crystal & space group & system & method & volume [Å³ per atom] & expt. \\
\hline
InB$_{5}$P$_{4}$As$_{2}$ & P3m1, No. 156 & - & HSE06 & 14.5 & - \\
IrAgCu$_{2}$Al$_{4}$ & P3m1, No. 156 & - & PBEsol & 14.9 & - \\
CdSnAsSb & R3m, No. 160 & +3% uniaxial deformation along [0001] & OFR2 & 31.5 & - \\
Ti2W2CN3 & Pmm2 & - & PBEsol & 10.0 & - \\
Hg$_{3}$Mg$_{3}$ZnSe$_{7}$ & R3, No. 146 & - & r2SCAN & 27.0 & - \\
LaPtSi & I41md & - & HSE12 & 22.1 & - \\
ditungsten boride (W$_{2}$B) & I4/mcm, No. 140 & - & PET-OMAD-S (machine-learned potential) & 12.2 & volume 12.26 Å³/atom (diffraction) \\
RuCu$_{3}$ & Pmmm, No. 47 & - & LDA & 11.6 & - \\
AlB2-type scandium diboride & - & - & PBEsol & 9.8 & volume 10.08 Å³/atom (diffraction) \\
ScTlSnBr$_{6}$ & P312, No. 149 & +0.75% uniaxial deformation along [1$\bar{1}$00] & r2SCAN+rVV10 & 34.8 & - \\
Si$_{3}$C$_{2}$ & Cm, No. 8 & - & GFN1-xTB (tight binding) & 12.9 & - \\
LaHfPd2 & P4/mmm & - & PBEsol & 20.5 & - \\